formula  symmetry  case  method  volume [Å³ per atom]  lab value
PbSi5N8  R-3m  -  r2SCAN meta-GGA  9  -
La2YTaO7  Cmmm  -  SCAN  15  -
WGeSi  Cm  under uniaxial strain of +1.2% in the [100] direction  GGA-PBEsol  14  -
PbSrHfSnO6  Pmmm  -  r2SCAN meta-GGA  14  -
sphalerite-type cadmium selenide  -  under uniaxial strain of -3% in the [001] direction  vdW-DF-C09  28  unstrained CdSe (P63mc): volume 28.05 Å³/atom (diffraction)
MgAl2SnO6  R32  -  GGA-PBEsol  10  -
CdHgZn2S4  P3m1  -  PET-OMat-S (machine-learned potential)  23  -
NiMnO3  R3  -  GGA-PBEsol  9  -